Computed values

[GGA-PBEsol] CuIr (P6̄m2, #187): volume = 13.0 Å³ per atom
[PET-MAD-S 1.6 (machine-learned potential)] wurtzite AlN (P63mc): volume = 10.4 Å³ per atom; vs observed: volume 10.43 Å³/atom (diffraction)
[PET-OMAD-S (machine-learned potential)] γ-MgAgSb: volume = 22.6 Å³ per atom; vs observed: MgAgSb (I-4c2): volume 22.27 Å³/atom (diffraction)
[GGA-PBEsol] antiperovskite Sc₃BIn: volume = 20.0 Å³ per atom; vs observed: volume 18.96 Å³/atom (diffraction)
[PET-OMAD-S (machine-learned potential)] ordered PbTe₀.₇₅S₀.₂₅ (Pm3̄m, #221): volume = 31.8 Å³ per atom
[GGA-PBEsol] zinc-blende GaSb (F-43m), +0.75% uniaxial strain along [111]: volume = 28.6 Å³ per atom
[LDA] CsCl-type HfRu: volume = 16.1 Å³ per atom; vs observed: volume 16.77 Å³/atom (diffraction)
[GGA-PBEsol] HfTiC (R3m, #160): volume = 14.4 Å³ per atom
[MACE-MPA-0 (machine-learned potential)] tetragonal CsO₂: volume = 24.4 Å³ per atom; vs observed: volume 24.55 Å³/atom (diffraction)
[GFN1-xTB (tight binding)] B3 AlP, under biaxial strain of -4.5% in the (001) plane: volume = 20.5 Å³ per atom
[GGA-PBE] D022 TiAl3 (I4/mmm): volume = 15.9 Å³ per atom
[optB88-vdW] NiAs-type PtSn, at 4 GPa: volume = 20.8 Å³ per atom; vs observed: PtSn (P63/mmc) at ambient pressure: volume 19.78 Å³/atom (diffraction)